Hf2ZrTiSe8 [C2/m] by HSE12s => calculated direct band gap 0.738 eV
HBiSe2O6 [Cc] by HSEsol+SOC => calculated direct band gap 4.263 eV, direction-averaged hole mass m_h (harmonic mean) 3.306 mₑ
Ba2CN2I2 [C2/m], (010) facet, 9.5 Å thin film by HSE06 => calculated direct band gap 4.142 eV
scandium niobate (ScNbO4) [C2/c], (010) facet, 10.5 Å thin film by HSE06 (remark: doubtful: the cells may differ in a second way, such as a distortion that only some of them made, so their differences needn't come from the stated change) => calculated direct band gap 5.014 eV [lab value: bulk ScNbO4 (monoclinic wolframite-type, P2/c): band gap = 4.8 eV (powder, UV-vis diffuse reflectance)]